Simulation summary

| Formula | Symmetry | Case | Theory | Remark | Result | observed |
|---|---|---|---|---|---|---|
| TaNbWC3 | P3m1 | uniaxially strained by -2.25% along [0001], zero transverse strain | DFT-r2SCAN | - | nearest-neighbor distance averaged over all atoms 2.192 angstrom; shortest center-to-vertex distance in the W coordination polyhedron 2.170 angstrom; longest W–X distance (X = first-shell neighbor) 2.188 angstrom | - |
| alpha-WSi2 | - | ε_[100] = -1.5%, uniaxial | PET-OMAD-S (machine-learned potential) | - | mean atomic volume 13.3 Å³/atom | unstrained WSi2 (I4/mmm): volume = 13.48 Å³/atom (diffraction) |
| cubic double perovskite Sr2MnWO6 | - | - | PET-OMat-S (machine-learned potential) | - | mean atomic volume 13.6 Å³/atom | Sr2MnWO6 (P21/c): volume = 12.92 Å³/atom (diffraction) |
| ordered CoGe0.625Si0.375 | R3 | at a pressure of 3 GPa | DFT-PBE | - | mean atomic volume 11.7 Å³/atom | - |
| SbSBr | Pnma | -1.2% biaxial strain in the (100) plane | PBE+D3(BJ) | - | computed electronic band gap 1.65 eV | unstrained SbSBr (Pnma): optical gap = 2.22 eV (optical absorption) |
| K4ZnBiAs | R3m | - | HSE06@PBE | - | computed Eg (direct) 0.992 eV | - |
| antiperovskite Ca3SnO | Pm-3m | uniaxially strained by +2.25% along [001], zero transverse strain | DFT-PBE | - | strain energy per atom 3.240 meV atom⁻¹; uniaxial stress (tension positive) 2.171 GPa | - |
| SnSi3C4 | P3m1 | +1% biaxial strain in the (0001) plane | DFT-PBEsol | - | a-axis lattice constant 3.231 angstrom; lattice parameter c 10.51 angstrom; density ρ 4.388 g/cc; nearest-neighbor distance averaged over all atoms 1.911 angstrom; shortest center-to-vertex distance in the Sn coordination polyhedron 2.067 angstrom; longest Sn–X distance (X = first-shell neighbor) 2.196 angstrom | - |
| Cd2ZnF6 | P-3m1 | - | DFT-PBEsol | - | density ρ 6.121 g/cc; nearest-neighbor distance averaged over all atoms 2.208 angstrom; a-axis lattice constant 3.764 angstrom; lattice parameter c 8.937 angstrom; average of the 8 shortest interatomic distances from the Zn site 2.207 angstrom | - |
| Cu2ZnSnSe4 | I-42m | (100) in-plane biaxial strain of +1.5% | DFT (LDA) | - | mean atomic volume 22.8 Å³/atom | unstrained Cu2ZnSnSe4 (I-42m): volume = 22.93 Å³/atom (diffraction) |
| M-YTaO4 | C2/c | - | vdW-DF | - | mean atomic volume 13.0 Å³/atom | YTaO4 (P2/c): volume = 12.21 Å³/atom (diffraction) |
| La2Au4GaSb | R-3m | (10-10) in-plane biaxial strain of -1.2% | PET-MAD-S 1.6 (machine-learned potential) | - | mean atomic volume 23.8 Å³/atom | - |
| TaNiSi2 | I4/mmm | at a pressure of 5 GPa | DFT-PBEsol | - | volume change -2.369 % | - |
| Sr2YFe4O8 | Cmmm | - | PBE+U | - | largest single-site spin moment (m_max) 4.050 μ_B | - |
| LuAuGe | P6_3mc | - | DFT-PBEsol | doubtful | average DOS within approximately ±0.2 eV of the Fermi level 0.155 states/eV per atom | - |
| Ba3HfZr2O9 | Cmmm | - | DFT-PBE | - | electron effective mass m* 0.47 m0 | - |
| ScMn4O8 | P6_3mc | - | PBE+U | - | mean atomic volume 11.4 Å³/atom | - |
| ordered HgS0.5Te0.5 | R-3m | at a pressure of 3 GPa | DFT-PBEsol | - | density ρ 10.21 g/cc; nearest-neighbor distance averaged over all atoms 2.789 angstrom; d_min(Hg–any atom) 2.738 angstrom | - |
| HfV3O8 | Pm | - | DFT-PBE | - | magnetic moment per atom 0.25 μB per atom | - |
| kalsilite (KAlSiO4) | P6_3 | - | optB88-vdW | - | electron effective mass m* 0.49 m0 | - |
| Sr2ZrTiO6 | I4/m | +1.5% biaxial strain in the (110) plane | PET-OMat-S (machine-learned potential) | - | mean atomic volume 13.5 Å³/atom | - |
| Ta2CN | Cm | - | DFT-PBEsol | - | density ρ 14.73 g/cc; nearest-neighbor distance averaged over all atoms 2.219 angstrom; a-axis lattice constant 5.948 angstrom; cell parameter along the b axis 11.42 angstrom; lattice parameter c 5.944 angstrom; β (conventional cell) 120.0 deg | - |
| Sn2CO2 | - | sheet, +1.5% biaxial strain in its plane | DFT-PBEsol | - | strain energy per atom 3.328 meV atom⁻¹; avg. in-plane σ2D (tension > 0) 1.634 N/m | - |
| BaPbSn2O6 | Pmm2 | - | SevenNet-l3i5 (machine-learned potential) | - | B0 125 GPa | - |
| ScRuGe | P-62m | - | PET-OMat-S (machine-learned potential) | - | E_f -0.76 eV per atom | - |
| ScSbSe2Te | R3m | - | MACE-MPA-0+D3(BJ) (machine-learned potential) | - | min. optical phonon freq. at Γ (imag. as negative) 62.03 cm^-1 | - |
| Ge6SiC5 | Cm | at a pressure of 4 GPa | DFT-r2SCAN | - | a-axis lattice constant 11.69 angstrom; cell parameter along the b axis 3.067 angstrom; lattice parameter c 9.533 angstrom; density ρ 5.597 g/cc; nearest-neighbor distance averaged over all atoms 1.894 angstrom; shortest center-to-vertex distance in the C coordination polyhedron 1.489 angstrom | - |
| FeOCl | - | 2D sheet | DFT-HSE06 | not the ground state | magnetic moment per atom 1.67 μB per atom | - |
| SiGe | Imm2 | -1.5% biaxial strain in the (100) plane | GFN1-xTB (tight binding) | without LO-TO splitting | highest optical phonon frequency at Γ 431 cm^-1 | Si0.5Ge0.5 (diamond-type random alloy, Fd-3m): highest zone-centre phonon = 490 cm⁻¹ (film, 300 K, Raman scattering) |
| NaTaSO2 | P4/mmm | (110) in-plane biaxial strain of -1% | GW (G₀W₀@PBE) | - | computed electronic band gap 2.25 eV | - |
| InAlAsN | Pmm2 | (001) in-plane biaxial strain of -0.75% | DFT-PBE | doubtful: the k-mesh, or the interpolation on it, may be too coarse | average DOS within approximately ±0.2 eV of the Fermi level 0.271 states/eV per atom | - |
| hexagonal-diamond Ge | P63/mmc | - | DFT-r2SCAN | doubtful: the gap is so narrow that the bands may be crossed or inverted | computed Eg (direct) 0.102 eV | - |